At the PBEsol level, CdO [P42/mnm] shows a bulk modulus B of 92 GPa. Experimentally, CdO (halite, Fm-3m) has a bulk modulus of 148 GPa (static compression).

According to PET-OMAD-S (machine-learned potential), orthorhombic YAg intermetallic [Cmcm, No. 63] has a bulk modulus B of 69 GPa. When YAg (Pm-3m) is measured, the bulk modulus is 70.1 GPa (single crystal, from measured single-crystal elastic constants).

At the PET-OMat-S (machine-learned potential) level, In4Ga2Sb5As [P3m1] shows a bulk modulus B of 40 GPa.

At the HSE12s level, hexagonal MgNi2Cu3 intermetallic [P6/mmm, No. 191] shows a bulk modulus B of 112 GPa.

At the PBEsol level, Zr3Mn2Pd [P4/mmm] shows a bulk modulus B of 163 GPa.

According to SevenNet-l3i5 (machine-learned potential), Y3Cu2Al [P4/mmm] has a bulk modulus B of 70 GPa.

According to PBEsol, monoclinic magnesium zinc tin oxide Mg3Zn3SnO8 [C2/m, No. 12] has a bulk modulus B of 141 GPa.

At the PET-OMat-S (machine-learned potential) level, cubic Ca4Ru intermetallic [Pm-3m, No. 221] shows a bulk modulus B of 28 GPa.

At the PET-MAD-S 1.6 (machine-learned potential) level, Sn3Ge3S3TeSe2 [Cm] shows a bulk modulus B of 27 GPa.

According to PBEsol, tetragonal Ta3FeRh2 intermetallic [P4/mmm, No. 123] has a bulk modulus B of 258 GPa.

At the PBEsol level, monoclinic ordered In0.4Ga0.4Al0.2As0.8P0.2 [Cm, No. 8] shows a bulk modulus B of 66 GPa.

At the PET-OMAD-S (machine-learned potential) level, löllingite (FeAs2) (2 GPa) shows a bulk modulus B of 151 GPa.

At the PBEsol level, TiMoRu3Ni3 [P4mm] shows a bulk modulus B of 260 GPa.

According to HSE12s, tetragonal CsRbGeF4Br2 [I-4m2, No. 119] has a bulk modulus B of 13 GPa.

According to PBEsol, orthorhombic Ga3AlPBi3 [Pmm2, No. 25] has a bulk modulus B of 50 GPa.

At the PBEsol level, monoclinic hafnium molybdenum tin sulfide HfMoSn2S8 [C2/m, No. 12] shows a bulk modulus B of 36 GPa.

According to EAM (force field), orthorhombic Ta2FeCoPd4 intermetallic [Cmmm, No. 65] (remark: doubtful: it relaxed to a cell whose proportions differ from the given one's by over 8%) has a bulk modulus B of 224 GPa.

According to MACE-MPA-0+D3(BJ) (machine-learned potential), monoclinic barium silver bismuth selenide BaAgBiSe3 [P21/m, No. 11] has a bulk modulus B of 39 GPa.

According to MACE-MPA-0 (machine-learned potential), orthorhombic Ti3Ni3InGa2 intermetallic [Amm2, No. 38] has a bulk modulus B of 132 GPa.

According to PBEsol, tetragonal PdPt3Ag2Ga2 intermetallic [I4mm, No. 107] has a bulk modulus B of 182 GPa.

At the PET-OMAD-S (machine-learned potential) level, rhombohedral Ga4AlN2As3 [R3m, No. 160] shows a bulk modulus B of 91 GPa.

At the PET-OMAD-S (machine-learned potential) level, orthorhombic In2VAsO8 [Amm2, No. 38] shows a bulk modulus B of 78 GPa.

At the PBEsol level, Pt2CoIn [P4/mmm] shows a bulk modulus B of 206 GPa.

At the PBEsol level, orthorhombic Nb11Ni intermetallic [Immm, No. 71] shows a bulk modulus B of 184 GPa.

According to LDA, NaBeSb [P-6m2] has a bulk modulus B of 38 GPa.

According to r2SCAN, monoclinic barium molybdenum oxide BaMoO4 [P21/m, No. 11] has a bulk modulus B of 37 GPa. In the lab, BaMoO4 (scheelite, I41/a) shows a bulk modulus of 56 GPa (high-pressure synchrotron powder X-ray diffraction).

At the HSE06 level, tetragonal Nb2TaMo3 intermetallic [P4mm, No. 99] shows a bulk modulus B of 234 GPa.

According to rVV10, monoclinic BiIn2SbTe6 [Cm, No. 8] has a bulk modulus B of 33 GPa.

According to PET-OMAD-S (machine-learned potential), NbTiC2 [Pmmn] has a bulk modulus B of 254 GPa.

According to PBEsol, In2B4As3Bi3 [P3m1] has a bulk modulus B of 71 GPa.

According to PET-OMAD-S (machine-learned potential), Li2HgSnSSe3 [Cm] has a bulk modulus B of 34 GPa.

At the PET-MAD-S 1.6 (machine-learned potential) level, BaZn3Al4 [P4/mmm] shows a bulk modulus B of 61 GPa.